Computed values

When C at the As position in GeAs$_2$Te$_4$ [R$\bar{3}$m] (1 in 8) is calculated with rSCAN (remark: doubtful: it includes the strain energy of another functional's geometry), the substitution energy is 3.36 eV. When ordered CuIn$_{0.75}$Al$_{0.25}$Se$_2$ [P1] is calculated with r²SCAN+SOC, the calculated largest eigenvalue gap in the neighborhood of the Fermi level is 0.294 eV and the calculated ε(lowest unoccupied) − ε(highest occupied) is 0.294 eV. Experiment gives CuIn0.75Al0.25Se2 (alloy, I-42d) a band gap of 1.25 eV (film, long-wavelength edge of solar-cell quantum efficiency). We ran r²SCAN-L on ordered ZrIn$_{0.5}$Ga$_{0.5}$ [P4/mmm] and found that its calculated E$_g$ is 0.00 eV. We ran mBEEF on Ir$_3$Co$_5$RhTi$_3$ [P2/m] (remark: doubtful: it includes the strain energy of another functional's geometry) and found that its Ti$_3$RhCo$_8$–Ti$_3$RhIr$_8$ mixing energy (P2/m endmembers as reference) is 37.52 meV atom⁻¹. When Pd at the Li position in ferroelectric NbLiO$_3$ [R3c] (1 in 14) is calculated with DFT-PBEsol, the net spin magnetization integrated over the cell is 1 Bohr magnetons and the largest on-site spin moment is 0.696 Bohr magnetons. When Ba at the K position (18-fold site) in PdK$_2$O$_2$ [Cmc2$_1$] (1 in 12) is calculated with DFT-PBEsol, the calculated largest eigenvalue gap in the neighborhood of the Fermi level is 1.124 eV and the calculated ε(lowest unoccupied) − ε(highest occupied) is 0.000 eV. When Ni$_3$Pt$_4$CoFe [Cm] is calculated with EAM (force field), the bulk modulus K is 208 GPa. When the (001) face of PtScGe [Pnma] (14.8 Å film) is calculated with HSE03, the WF is 3.51 eV. We ran DFT-PBEsol on Ge at the Ru position in Al$_6$Ru [Cmcm] (1 in 4) and found that its substitution energy is 3.79 eV. We ran PET-MAD-S 1.6 (machine-learned potential) on a neutral Ti-site vacancy (site 2 of 2) in Ti$_3$Ta$_5$C$_8$ [C222] (32-atom cell, from the pure elements) and found that its defect formation energy is 6.02 eV. We ran DFT (r2SCAN) on the (10$\bar{1}$1) face of AuRh$_2$Y$_4$ [R$\bar{3}$m] (8.2 Å film) and found that its average DOS within approximately ±0.2 eV of the Fermi level is 0.903 states/eV per atom. When Cl at the S position (site 2 of 3) in Sc$_5$GeS$_5$ [C2/m] (1 in 20) is calculated with DFT-PBEsol, the average DOS within approximately ±0.4 eV of the Fermi level is 0.243 states/eV per atom. When a (001) thin film of Pd$_4$PtRh (about 13 Å thick (on the ordered crystal's own axes), with Ag for the outermost Pd) is calculated with DFT-PBEsol (remark: doubtful), the average DOS within approximately ±0.2 eV of the Fermi level is 1.836 states/eV per atom and the largest on-site spin moment is 0.748 Bohr magnetons. We ran DFT-PBEsol on a neutral Al-site vacancy (7-fold site) in Al$_7$Cu$_2$Y$_2$La [C2/m] (36-atom cell) and found that its average DOS within approximately ±0.4 eV of the Fermi level is 0.465 states/eV per atom. When a sheet of LiCrBr4 [P2/m] (2 layers) is calculated with vdW-DF-C09, the electron effective mass m* is 0.99 m₀. We ran hybrid DFT (HSE06) on a neutral Cl vacancy in TmBi2O4Cl [P4/mmm] (32-atom cell, from the pure elements) (remark: doubtful: it includes the strain energy of another functional's geometry) and found that its defect formation energy is 8.54 eV. We ran hybrid DFT (HSE06) on As at the Pt position (site 2 of 2) in TiAl3-type Pt$_3$V (1 in 24) (remark: doubtful) and found that its net spin magnetization integrated over the cell is 13.33 Bohr magnetons. When the (010) face of Al$_2$SSe$_2$ [Imm2] (11.3 Å film) is calculated with hybrid DFT (HSE06), the calculated direct band gap is 3.413 eV. We ran OFR2 on Ba substituting for Ti in Ti2C [Fd-3m] (3.12% Ba) and found that its average DOS within approximately ±0.4 eV of the Fermi level is 0.564 states/eV per atom. We ran hybrid DFT (HSE06) on the (100) face of AlCuNb [I4mm] (4.3 Å film) and found that its calculated E$_g$ is 0.00 eV. We ran vdW-DF2 on Sn at the Se position in beta-InSe (1 in 16) (remark: doubtful) and found that its substitution energy is 2.19 eV. When neutral interstitial H in Al$_4$NiPtRu$_2$ [R$\bar{3}$m] (32-atom cell, from the pure elements) is calculated with DFT (r2SCAN), the defect formation energy is 0.95 eV. We ran PBEsol+DMFT on Pd at the Ge position in argutite (GeO$_2$) (1 in 16) and found that its largest paramagnetic-state d-shell local moment at long times is 0.033 Bohr magnetons and its max. d-shell μ$_{inst}$ is 1.091 Bohr magnetons. When Y at the Sc position in ScLuO$_3$ [P6$_3$/mmc] (1 in 6) is calculated with hybrid DFT (HSE06), the a is 3.541 Å, the c-axis length is 12.43 Å, the average distance from the dopant site to its 5 nearest neighbors is 2.162 Å and the volume change per atom is 1.836 %.